Task: estimate the r²SCAN+rVV10 result for the (110) surface of ZrIn₃ (I4/mmm, tetragonal).
Answer: WF 4.0 eV

Q: What does r2SCAN meta-GGA give for CsLaSe2 (R-3m)?
A: The electronic part of the relative permittivity at the r²SCAN level is 4.83.

Q: What does r2SCAN meta-GGA give for the (110) surface of RaPtP (P2₁3, cubic)?
A: The surface energy σ is 0.6 J/m2.

Task: estimate the r²SCAN+rVV10 result for LaZrGe (I4/mmm, tetragonal).
Answer: largest local moment 0.53 μB, μ_0M_s 0.24 T, modulus of the electron spin polarization P(E_F) 16 % and min(E_non-FM) − E_FM 14.7 meV per magnetic atom

Q: What does r2SCAN meta-GGA give for Lu₃Y₂Pt₂Pb (I4̄2m, tetragonal)?
A: The cell volume per atom is 25 Å3/atom.

Task: estimate the r2SCAN meta-GGA result for Gd₃Ni₂ (R3̄, rhombohedral) (remark: the magnetic order is undecided).
Answer: magnetic moment per atom 4.6 μB per atom
In experiments on Gd3Ni2 (C2/m), the net moment is 4.2 μB/atom (at 5 K, by magnetisation, on a polycrystal).

Task: estimate the DFT (PBE) result for the (101̄1) surface of BaIr₂ (P6/mmm, hexagonal).
Answer: surface energy σ 0.8 J/m2

Q: What does DFT (PBE) give for LaIr₂Sn₂ (P4/nmm, tetragonal)?
A: The magnetic moment per atom is 0.0 μB per atom.

Q: What does r²SCAN+rVV10 give for Fe₅S₁₂ (C2/m, monoclinic)?
A: The magnetic moment per atom is 0.0 μB per atom.

Q: What does DFT (PBEsol) give for Zr3Cu4Si4 (Immm)?
A: The formation energy per atom is -0.7 eV/atom.

Task: estimate the r2SCAN meta-GGA result for wurtzite lanthanum nitride (P6₃mc, hexagonal).
Answer: magnetic moment per atom 0.0 μB per atom

Q: What does DFT (PBE) give for the (110) surface of RhPb₂ (I4/mcm, tetragonal) (alternative termination)?
A: The surface energy σ is 0.5 J/m2.

Task: estimate the r2SCAN meta-GGA result for the (101) surface of DyAcSi (Pnma, orthorhombic).
Answer: WF 2.6 eV

Task: estimate the r2SCAN meta-GGA result for melilite-type strontium magnesium disilicate.
Answer: D_calc 3.68 g/cm^3, energy above the lowest-energy combination of other phases -18 meV atom⁻¹ and cohesion energy 6.12 eV/atom

Task: estimate the r2SCAN meta-GGA result for Pd₃Sb (Fm3̄m, cubic).
Answer: cell volume per atom 16 Å3/atom

Task: estimate the PBE0 result for Li₂GeO₃ (lithium metagermanate) (Cmc2₁, orthorhombic).
Answer: magnetic moment per atom 0.0 μB per atom

Task: estimate the r²SCAN+rVV10 result for the (001) surface of NiTi₂S₄ (C2/m, monoclinic).
Answer: surface energy σ 0.8 J/m2

Task: estimate the VASP (PBEsol with hybrid band edges) result for a crystal of GaP grown under hydrogen at 10^0 bar, anion share 0.55 and a temperature of 620 °C, with zinc doping of 10^19.5 per cm³.
Answer: decimal logarithm of the hole number density per cubic centimetre 18.54, acceptor ionization energy 0.0451 eV and supersaturation (μ − μ_sat) 0.0769 eV

Q: What does r²SCAN+rVV10 give for the (311) surface of Zr₂MoTc (Fm3̄m, cubic)?
A: The surface energy σ is 2.3 J/m2.

Task: estimate the HSE06 hybrid DFT result for Zn₃Be₂Te₅ (C2, monoclinic).
Answer: calculated direct gap E_g^dir 3.01 eV, D_calc 5.42 g/cm^3 and energy above the lowest-energy combination of other phases 12 meV atom⁻¹
In experiments on Zn3Be2Te5 (alloy, F-43m), the smallest direct gap is 2.97 eV (film, doped, 295 K, optical absorption edge).

Task: estimate the DFT (PBE) result for the (110) surface of TaNi₂ (I4/mmm, tetragonal) (without spin polarization).
Answer: surface energy σ 2.1 J/m2

Q: What does r2SCAN meta-GGA give for BaNiP (Cmce, orthorhombic)?
A: The magnetic moment per atom is 0.0 μB per atom.

Q: What does r²SCAN, from the Fermi surface give for La₂PBr₂ (P3̄m1, trigonal)?
A: The average plasma frequency is 2.90 eV.

Task: estimate the DFT (PBE) result for LiBa3N (P63/mmc).
Answer: calculated bandgap energy 0.0 eV